Calculated properties

[PET-OMAD-S (machine-learned potential)] Ag2 Al1 Cu2 in I4mm, no. 107: modulus of rigidity (Hill average) = 29.97 GPa, Young's modulus (Voigt–Reuss–Hill average) = 83.05 GPa, elastic stiffness c11 = 133.1 GPa, elastic stiffness c12 = 114.6 GPa, elastic stiffness c13 = 117.0 GPa, elastic stiffness c33 = 126.5 GPa
[PET-OMAD-S+D3(BJ) (machine-learned potential)] O3 S1 Zn4 in P-43m, no. 215: modulus of rigidity (Hill average) = 29.88 GPa, Young's modulus (Voigt–Reuss–Hill average) = 83.12 GPa, ΔH_mix relative to ZnO (F-43m) and ZnS (F-43m) = 66.77 meV atom⁻¹, Poisson's ratio from the Hill-averaged bulk and shear moduli = 0.391, longitudinal sound speed in the polycrystalline material = 5.552 km/s, transverse sound velocity vt of the polycrystalline aggregate = 2.350 km/s
[MACE-MPA-0 (machine-learned potential)] ZrNb2CN2 in I4/mmm: modulus of rigidity (Hill average) = 58.43 GPa, Young's modulus (Voigt–Reuss–Hill average) = 164.3 GPa, elastic stiffness c11 = 445.3 GPa, elastic stiffness c12 = 270.2 GPa, elastic stiffness c13 = 159.0 GPa, elastic stiffness c33 = 553.5 GPa
[Stillinger-Weber (force field)] ordered CdTe₀.₇₅S₀.₂₅ in P-43m, no. 215: modulus of rigidity (Hill average) = 23.25 GPa, Young's modulus (Voigt–Reuss–Hill average) = 59.79 GPa, ΔH_mix relative to CdTe (F-43m) and CdS (F-43m) = 23.63 meV atom⁻¹, Poisson's ratio from the Hill-averaged bulk and shear moduli = 0.286, longitudinal sound speed in the polycrystalline material = 3.689 km/s, transverse sound velocity vt of the polycrystalline aggregate = 2.021 km/s
[SevenNet-l3i5 (machine-learned potential)] Be1 O4 Zn3 in Cm, no. 8: modulus of rigidity (Hill average) = 48.98 GPa, Young's modulus (Voigt–Reuss–Hill average) = 131.5 GPa
[PBEsol+D3] H1 K1 in Fm-3m, no. 225: modulus of rigidity (Hill average) = 10.88 GPa, Young's modulus (Voigt–Reuss–Hill average) = 26.05 GPa, elastic stiffness c11 = 32.40 GPa, elastic stiffness c12 = 5.27 GPa, elastic stiffness c44 = 9.39 GPa, Poisson's ratio from the Hill-averaged bulk and shear moduli = 0.197
[PET-OMAD-S+D3(BJ) (machine-learned potential)] CdAsSe3 in R-3: modulus of rigidity (Hill average) = 19.18 GPa, Young's modulus (Voigt–Reuss–Hill average) = 31.29 GPa, elastic stiffness c11 = 48.75 GPa, elastic stiffness c12 = -12.22 GPa, elastic stiffness c13 = -6.29 GPa, elastic stiffness c33 = 23.95 GPa
[PET-MAD-S 1.6 (machine-learned potential)] YCu in Pm-3m: modulus of rigidity (Hill average) = 32.78 GPa, Young's modulus (Voigt–Reuss–Hill average) = 85.08 GPa, elastic stiffness c11 = 117.4 GPa, elastic stiffness c12 = 46.55 GPa, elastic stiffness c44 = 31.12 GPa [measured: C11 = 113.4 GPa (300 K, experiment quoted from Morris et al. 2004), C12 = 48.4 GPa (300 K, experiment quoted from Morris et al. 2004), C44 = 32.3 GPa (300 K, experiment quoted from Morris et al. 2004)]
[MACE-MPA-0 (machine-learned potential)] CaCd2C3N6 in C2/m: modulus of rigidity (Hill average) = 23.86 GPa, Young's modulus (Voigt–Reuss–Hill average) = 65.16 GPa, ω_max(Γ) of the simulation cell = 2052 1/cm, ΔH_mix relative to CaCN₂ (R-3m) and CdCN₂ (R-3m) = -4.846 meV atom⁻¹, Poisson's ratio from the Hill-averaged bulk and shear moduli = 0.365, longitudinal sound speed in the polycrystalline material = 5.471 km/s
[r2SCAN meta-GGA] Ba2TiSnO6 in Fm-3m: modulus of rigidity (Hill average) = 109.2 GPa, Young's modulus (Voigt–Reuss–Hill average) = 270.6 GPa, ΔH_mix relative to BaSnO₃ (Pm-3m) and BaTiO₃ (Pm-3m) = -6.746 meV atom⁻¹, Poisson's ratio from the Hill-averaged bulk and shear moduli = 0.238, longitudinal sound speed in the polycrystalline material = 6.918 km/s, transverse sound velocity vt of the polycrystalline aggregate = 4.055 km/s
[EAM (force field)] Al5 Ni3 in P4/mmm, no. 123 (remark: doubtful: it relaxed to a cell whose proportions differ from the given one's by over 8%): modulus of rigidity (Hill average) = 36.98 GPa, Young's modulus (Voigt–Reuss–Hill average) = 97.71 GPa, elastic stiffness c11 = 124.8 GPa, elastic stiffness c12 = 74.14 GPa, elastic stiffness c13 = 75.37 GPa, elastic stiffness c33 = 119.7 GPa
[MACE-MPA-0 (machine-learned potential)] Fe1 Mn1 Ni2 in I-4m2, no. 119 (remark: not the ground state): modulus of rigidity (Hill average) = 86.47 GPa, Young's modulus (Voigt–Reuss–Hill average) = 219.6 GPa, elastic stiffness c11 = 247.7 GPa, elastic stiffness c12 = 146.3 GPa, elastic stiffness c13 = 114.2 GPa, elastic stiffness c33 = 203.6 GPa
[PET-MAD-S 1.6 (machine-learned potential)] ScInN2 in P3m1: modulus of rigidity (Hill average) = 47.42 GPa, Young's modulus (Voigt–Reuss–Hill average) = 127.1 GPa, elastic stiffness c11 = 220.8 GPa, elastic stiffness c12 = 115.8 GPa, elastic stiffness c13 = 105.9 GPa, elastic stiffness c33 = 139.7 GPa
[PET-OMat-S (machine-learned potential)] O8 V1 W3 in Cm, no. 8 (remark: doubtful: it relaxed to a cell whose proportions differ from the given one's by over 8%): modulus of rigidity (Hill average) = 37.76 GPa, Young's modulus (Voigt–Reuss–Hill average) = 104.6 GPa, ω_max(Γ) of the simulation cell = 933.5 1/cm
[PET-OMat-S (machine-learned potential)] In1 O3 V1 in R32, no. 155: modulus of rigidity (Hill average) = 58.22 GPa, Young's modulus (Voigt–Reuss–Hill average) = 156.9 GPa, elastic stiffness c11 = 273.4 GPa, elastic stiffness c12 = 161.1 GPa, elastic stiffness c13 = 120.2 GPa, elastic stiffness c33 = 219.6 GPa
[PET-OMat-S (machine-learned potential)] Ag1 Li4 Na3 Se4 in P-43m, no. 215: modulus of rigidity (Hill average) = 10.86 GPa, Young's modulus (Voigt–Reuss–Hill average) = 29.27 GPa, ω_max(Γ) of the simulation cell = 308.9 1/cm, ΔH_mix relative to NaLiSe (F-43m) and AgLiSe (F-43m) = 4.935 meV atom⁻¹
[DFT (PBE)] Al3 In2 N6 Sc1 in Cm, no. 8: modulus of rigidity (Hill average) = 69.78 GPa, Young's modulus (Voigt–Reuss–Hill average) = 182.1 GPa, ω_max(Γ) of the simulation cell = 715.7 1/cm, Poisson's ratio from the Hill-averaged bulk and shear moduli = 0.305, longitudinal sound speed in the polycrystalline material = 7.279 km/s, transverse sound velocity vt of the polycrystalline aggregate = 3.856 km/s
[PBE+D3(BJ)] Bi2 Cl2 I1 P1 in Pmn2₁, no. 31: modulus of rigidity (Hill average) = 8.62 GPa, Young's modulus (Voigt–Reuss–Hill average) = 22.62 GPa, Poisson's ratio from the Hill-averaged bulk and shear moduli = 0.312, harmonic mean of the directional hole effective masses = 0.934 m_e
[PET-OMat-S (machine-learned potential)] ordered InP₀.₅Sb₀.₅ in P3m1, no. 156: modulus of rigidity (Hill average) = 18.65 GPa, Young's modulus (Voigt–Reuss–Hill average) = 49.05 GPa, elastic stiffness c11 = 73.42 GPa, elastic stiffness c12 = 34.49 GPa, elastic stiffness c13 = 22.39 GPa, elastic stiffness c33 = 92.19 GPa
[PET-OMat-S (machine-learned potential)] ordered MgSn₀.₅Si₀.₅N₂ in I-4, no. 82: modulus of rigidity (Hill average) = 75.47 GPa, Young's modulus (Voigt–Reuss–Hill average) = 192.1 GPa, elastic stiffness c11 = 216.0 GPa, elastic stiffness c12 = 89.51 GPa, elastic stiffness c13 = 118.9 GPa, elastic stiffness c33 = 178.8 GPa
[MACE-MPA-0 (machine-learned potential)] Ge6 Nb2 Ta1 in C222, no. 21: modulus of rigidity (Hill average) = 113.0 GPa, Young's modulus (Voigt–Reuss–Hill average) = 281.1 GPa, ω_max(Γ) of the simulation cell = 248.6 1/cm, ΔH_mix relative to TaGe₂ (P6222) and NbGe₂ (P6222) = 0.434 meV atom⁻¹
[DFT-LDA] AgGaTe2 in I-42d: modulus of rigidity (Hill average) = 19.84 GPa, Young's modulus (Voigt–Reuss–Hill average) = 53.10 GPa, elastic stiffness c11 = 72.65 GPa, elastic stiffness c12 = 46.70 GPa, elastic stiffness c13 = 46.24 GPa, elastic stiffness c33 = 68.57 GPa
[DFT (PBE)] As1 Ga3 P1 Sb1 in Imm2, no. 44: modulus of rigidity (Hill average) = 37.49 GPa, Young's modulus (Voigt–Reuss–Hill average) = 92.20 GPa
[DFT (PBE)] tausonite (SrTiO₃): modulus of rigidity (Hill average) = 108.8 GPa, Young's modulus (Voigt–Reuss–Hill average) = 269.2 GPa, elastic stiffness c11 = 315.6 GPa, elastic stiffness c12 = 98.48 GPa, elastic stiffness c44 = 108.9 GPa, Poisson's ratio from the Hill-averaged bulk and shear moduli = 0.237 [measured: shear modulus = 112.8 GPa (pulse-echo ultrasonics at ambient conditions), Young's modulus = 285 GPa, C11 = 316 GPa (cubic perovskite), C12 = 102.5 GPa (cubic perovskite, single crystal, 295 K), C44 = 123.6 GPa (single crystal, 293 K, ultrasonic), Poisson's ratio = 0.23]